{"compound": "nickel orthovanadate", "space_group": "Cmce, orthorhombic", "method": "GGA-PBEsol", "atomic volume [Å^3/atom]": 10.3, "measured": "volume 10.70 Å³/atom (299 K, diffraction)"}